DFT results

In the lab, Bi2O2Se (I4/mmm) shows a volume of 18.49 Å³/atom (diffraction).
Q: What does PET-OMAD-S (machine-learned potential) give for bismuth oxyselenide in No. 139?
A: The mean atomic volume is 18.2 Å³/atom.

Experimentally, SrAuSb (P63/mmc) has a volume of 27.40 Å³/atom (diffraction).
Task: estimate the AM05 result for SrAuSb in No. 38.
Answer: mean atomic volume 28.0 Å³/atom

Task: estimate the GGA-PBEsol result for NaMg2AlTe4 in No. 121.
Answer: mean atomic volume 33.5 Å³/atom

Q: What does r²SCAN give for ordered Cs0.5Rb0.5K2TeH in No. 139?
A: The mean atomic volume is 33.5 Å³/atom.